crystal; symmetry; case; functional; result; experiment
Au2In3Sb; P-4m2; -; r²SCAN+SOC; DOS near E_F (about ±0.2 eV) 0.383 states/eV per atom; -
Ga2Al2N3As; P3m1; at p = 20 GPa; DFT (LDA); DOS near E_F (about ±0.2 eV) 0.237 states/eV per atom; -
V2CSi; Pmn2_1; -; BLYP; DOS near E_F (about ±0.2 eV) 0.544 states/eV per atom; -
Au-Pd-In compound Au3Pd2In; P-6m2; -; AM05; DOS near E_F (about ±0.2 eV) 0.392 states/eV per atom; -
Ta2Nb3C2N3; P-6m2; using the Ta2Mo3C2N3 cell parameters; r²SCAN+D3(BJ); DOS near E_F (about ±0.2 eV) 0.374 states/eV per atom; -
tetragonal Fe2B; I4/mcm; at p = 16 GPa; DFT-PBEsol; "DOS near E_F (about ±0.2 eV) 0.919 states/eV per atom; spin polarization ratio near the Fermi energy 7.66 %; max. atomic spin moment m_s 1.423 Bohr magnetons"; Fe2B (tetragonal CuAl2-type, I4/mcm) at ambient pressure: ordered moment = 1.9 μB (for Fe)
Ti-Cu compound TiCu2; Fd-3m; -; SOGGA11; "DOS near E_F (about ±0.2 eV) 1.145 states/eV per atom; spin polarization ratio near the Fermi energy 31.21 %; max. atomic spin moment m_s 1.156 Bohr magnetons; structural energy difference relative to the P6/mmm form 69.11 meV/atom"; -
Zr-Ru-Fe-Pb compound ZrRuFePb; F-43m; using the ZrRuFeSn cell parameters; HLE17; "DOS near E_F (about ±0.2 eV) 1.027 states/eV per atom; average Fermi velocity 2.518 10⁵ m/s; spin polarization ratio near the Fermi energy -33.13 %; max. atomic spin moment m_s 1.950 Bohr magnetons"; -
ordered TiAgCuIn0.5Al0.5; P-4m2; -; DFT-PBEsol; DOS near E_F (about ±0.2 eV) 0.514 states/eV per atom; -
strontium aluminum germanide Sr2Al3Ge; R-3m; using the Sr2Al3Sn cell parameters; DFT (LDA); DOS near E_F (about ±0.2 eV) 0.470 states/eV per atom; -
Sr-Mg-Sc compound SrMg4Sc; F-43m; -; BEEF-vdW; "DOS near E_F (about ±0.2 eV) 0.863 states/eV per atom; VRH shear modulus G 19.01 GPa; Young's modulus (Voigt–Reuss–Hill average) 48.00 GPa; elastic modulus C11 50.63 GPa; elastic modulus C12 25.18 GPa; elastic modulus C44 24.89 GPa"; -
β-TiCu3; -; -3% strain along the [010] axis, no transverse cell relaxation; AM05; DOS near E_F (about ±0.2 eV) 0.666 states/eV per atom; -
TiAuIn2; P4/mmm; -2.4% uniaxial strain along [001]; DFT (r2SCAN); "DOS near E_F (about ±0.2 eV) 0.516 states/eV per atom; average Fermi velocity 4.483 10⁵ m/s; strain energy 3.424 meV/atom; tension-positive uniaxial stress -2.365 GPa"; -
Hg2GeSiBi4; I-4; -; DFT (LDA); DOS near E_F (about ±0.2 eV) 0.191 states/eV per atom; -
tantalum molybdenum silicide Ta5MoSi2; P-4m2; -; OFR2; DOS near E_F (about ±0.2 eV) 0.890 states/eV per atom; -
Mn2OsSn; F-43m; on the lattice of Mn2FeSn; DFT (LDA); "DOS near E_F (about ±0.2 eV) 0.421 states/eV per atom; average Fermi velocity 2.796 10⁵ m/s; spin polarization ratio near the Fermi energy 56.73 %; max. atomic spin moment m_s 2.364 Bohr magnetons"; -
WS; I41md; -; optB86b-vdW; "DOS near E_F (about ±0.2 eV) 0.693 states/eV per atom; average Fermi velocity 4.364 10⁵ m/s"; -
rubidium silver aluminum fluoride RbAgAlF6; C2; -; DFT (r2SCAN); DOS near E_F (about ±0.2 eV) 0.626 states/eV per atom; -
V5Pb; Cmmm; -; r²SCAN+SOC; DOS near E_F (about ±0.2 eV) 0.862 states/eV per atom; -
ScZrTe; P4/nmm; -; AM05; DOS near E_F (about ±0.2 eV) 0.663 states/eV per atom; -
Sc-Pt-Pd-In compound ScPtPdIn; F-43m; biaxially strained by -3.6% in the (111) plane; rev-vdW-DF2; "DOS near E_F (about ±0.2 eV) 0.469 states/eV per atom; average Fermi velocity 6.637 10⁵ m/s; strain energy 37.89 meV/atom; direction-averaged in-plane stress σ_ip (positive for tension) -9.721 GPa"; -
zirconium hafnium aluminum carbide ZrHfAlC; P-3m1; -; DFT-PBEsol; "DOS near E_F (about ±0.2 eV) 0.320 states/eV per atom; VRH shear modulus G 104.0 GPa; Young's modulus (Voigt–Reuss–Hill average) 249.1 GPa; elastic modulus C11 288.6 GPa; elastic modulus C12 67.93 GPa; elastic modulus C13 69.02 GPa"; -
Y2SiSe; R-3m; on the lattice of Sc2SiSe; hybrid DFT (HSE06); "DOS near E_F (about ±0.2 eV) 0.205 states/eV per atom; average Fermi velocity 5.934 10⁵ m/s"; -
Y-Ti compound YTi3; P6_3/mmc; using the YZr3 cell parameters; DFT-PBEsol; DOS near E_F (about ±0.2 eV) 1.795 states/eV per atom; -
La2SbTe; R-3m; -; WC; "DOS near E_F (about ±0.2 eV) 0.500 states/eV per atom; average Fermi velocity 5.476 10⁵ m/s"; -
La-Zn compound LaZn3; P6_3/mmc; -; mBEEF; DOS near E_F (about ±0.2 eV) 0.725 states/eV per atom; -
1T-TiTe2; P-3m1; +1.5% shear strain between [1-100] and [0001]; r²SCAN+D3(BJ); "DOS near E_F (about ±0.2 eV) 0.427 states/eV per atom; average Fermi velocity 4.000 10⁵ m/s; strain energy 0.301 meV/atom; τ_shear 0.244 GPa"; -
Y-Sc-Pt compound YScPt; P4/nmm; -; DFT-PBEsol; "DOS near E_F (about ±0.2 eV) 1.629 states/eV per atom; direction-averaged Drude plasma frequency 3.208 eV; unscreened plasma energy in the basal plane 3.098 eV; c-axis unscreened plasma energy 3.417 eV; ρ × λ (directional average) 12.20 10⁻¹⁶ Ω m²; basal-plane ρλ 13.05 10⁻¹⁶ Ω m²"; -
Y3OsZn2; P4/mmm; -; DFT-PBEsol; "DOS near E_F (about ±0.2 eV) 0.816 states/eV per atom; VRH shear modulus G 39.33 GPa; Young's modulus (Voigt–Reuss–Hill average) 102.0 GPa; elastic modulus C11 135.8 GPa; elastic modulus C12 67.01 GPa; elastic modulus C13 63.87 GPa"; -
Zr-Co-Ni compound Zr2CoNi; P2_1/m; (001) in-plane biaxial strain of +1%, no out-of-plane cell relaxation; DFT-PBEsol; "DOS near E_F (about ±0.2 eV) 0.858 states/eV per atom; strain energy 3.356 meV/atom; direction-averaged in-plane stress σ_ip (positive for tension) 3.299 GPa"; -
Ba-Ag-Au-Ga compound BaAgAuGa2; Imm2; -; DFT-PBEsol; "DOS near E_F (about ±0.2 eV) 0.391 states/eV per atom; VRH shear modulus G 19.99 GPa; Young's modulus (Voigt–Reuss–Hill average) 54.47 GPa; direction-averaged Drude plasma frequency 4.410 eV; ρ × λ (directional average) 18.13 10⁻¹⁶ Ω m²; Hill-averaged Poisson ratio 0.362"; -
Co-Cu-Al compound Co2CuAl3; Cmmm; -; DFT (LDA); DOS near E_F (about ±0.2 eV) 0.588 states/eV per atom; -